Calculations on CsAgSe4 (space group P212121) with hybrid DFT (HSE06) yield a computed direct band gap of 2.11 eV. In the lab, it shows a band gap of 1.63 eV (optical diffuse reflectance).

Calculations on orthorhombic HgIn4Se3 (space group Pmn2_1) with hybrid DFT (HSE06) yield a computed direct band gap of 0.26 eV.

Calculations on trigonal ZnRe2O8 (space group P-3m1) with rev-vdW-DF2 yield a computed direct band gap of 4.07 eV.

Calculations on Mg4CdSe5 (space group P3m1) with hybrid DFT (HSE06) yield a computed direct band gap of 2.62 eV.

Calculations on CaAs2O6 (space group P-31m) with hybrid DFT (HSE06) yield a computed direct band gap of 6.09 eV.

Calculations on orthorhombic ordered GaAl2O5 (space group Pnnm) with hybrid DFT (HSE06) yield a computed direct band gap of 5.72 eV and a computed E_gap with SO coupling of 5.66 eV.

Calculations on tetragonal SmBi2O4Br (space group P4/mmm) with hybrid DFT (HSE06) (remark: 4f levels left out) yield a computed direct band gap of 2.79 eV and a computed E_gap with SO coupling of 1.98 eV.

Calculations on Ag2CdSiTe4 (space group I-42m) with hybrid DFT (HSE06) yield a computed direct band gap of 1.10 eV and a computed E_gap with SO coupling of 0.87 eV.

With hybrid DFT (HSE06), we obtain for Cu2MgSnTe4 (space group I-4) a computed direct band gap of 0.78 eV and a computed E_gap with SO coupling of 0.50 eV.

With hybrid DFT (HSE06), we obtain for tetragonal Ag2InBO4 (space group I-4) a computed direct band gap of 1.76 eV and a computed E_gap with SO coupling of 1.36 eV.

Calculations on orthorhombic CsPrHgSe3 (space group Cmcm) with HSE06+D3 (remark: 4f levels left out) yield a computed direct band gap of 2.29 eV and a computed E_gap with SO coupling of 2.18 eV.

Calculations on CuMgP2O7 (space group P-1) with r2SCAN+U+rVV10 yield a computed direct band gap of 2.68 eV.

With hybrid DFT (HSE06), we obtain for ZrCuSiAs-type LaZnAsO (space group P4/nmm) a computed direct band gap of 1.35 eV, a calculated density of 6.41 g/cm³ and a signed distance to the hull of all other phases (positive above) of -119 meV per atom. Measurements on it find a band gap of 1.5 eV (tetragonal ZrCuSiAs-type, quoted from earlier work).

With hybrid DFT (HSE06), we obtain for cubic Fe2Ge3O8 (space group P4_332) a computed direct band gap of 2.52 eV, a calculated density of 5.32 g/cm³ and a signed distance to the hull of all other phases (positive above) of 21 meV per atom.

With hybrid DFT (HSE06), we obtain for wurtz-stannite Ag2HgGeS4 (space group Pmn21) a computed direct band gap of 1.32 eV and a computed E_gap with SO coupling of 1.31 eV.

Calculations on monoclinic Mg5ZnO6 (space group C2/m) with hybrid DFT (HSE06) yield a computed direct band gap of 5.89 eV.

With hybrid DFT (HSE06), we obtain for CaNbO4 (space group P21/c) a computed direct band gap of 3.85 eV, a calculated density of 4.33 g/cm³ and a signed distance to the hull of all other phases (positive above) of 85 meV per atom.

Calculations on orthorhombic MgVO3 (space group Pnma) with r2SCAN+U yield a computed direct band gap of 0.71 eV.

Calculations on orthorhombic Lu2TiO5 (space group Ama2) with hybrid DFT (HSE06) yield a computed direct band gap of 5.07 eV, a computed E_gap with SO coupling of 4.99 eV, a calculated density of 7.10 g/cm³ and a signed distance to the hull of all other phases (positive above) of 59 meV per atom.

With hybrid DFT (HSE06), we obtain for Zn2Si2Sb3P (space group C2) a computed direct band gap of 1.31 eV and a computed E_gap with SO coupling of 1.15 eV.

Calculations on monoclinic Ag2P2O7 (space group C2/m) with hybrid DFT (HSE06) yield a computed direct band gap of 2.11 eV.

Calculations on cubic Nd2Ti2O7 (space group Fd-3m) with hybrid DFT (HSE06) (remark: 4f levels left out) yield a computed direct band gap of 4.47 eV.

With hybrid DFT (HSE06), we obtain for triclinic Sc2Se5O13 (space group P-1) a computed direct band gap of 4.51 eV and a computed E_gap with SO coupling of 4.49 eV.

Calculations on rhombohedral CN (space group R-3m) with hybrid DFT (HSE06) yield a computed direct band gap of 3.05 eV.